Simulation summary

[DFT-PBEsol] In₅P₂As₃ in R3m, no. 160, +1.5% (112̄0) biaxial strain: calculated electronic band gap = 0.00 eV; vs measured: In5P2As3 (alloy, F-43m): band gap 0.79 eV (film, 77 K, photoluminescence)